We ran PBE+D3 on Ga3NAs2 (I-4m2, No. 119) and found that its atomic volume is 18.9 A^3/atom. When α-quartz SiO2 (P3221) is calculated with PBE, the atomic volume is 13.4 A^3/atom. In the lab, SiO2 (P3221) shows a volume of 13.03 Å³/atom (diffraction). We ran PET-OMAD-S (machine-learned potential) on TiMo3CN3 (P3m1, No. 156) (-0.8% biaxial strain in the (0001) plane) and found that its atomic volume is 9.7 A^3/atom. We ran PBEsol on ordered InAs0.5Sb0.5 (P-4m2, No. 115) and found that its atomic volume is 31.4 A^3/atom.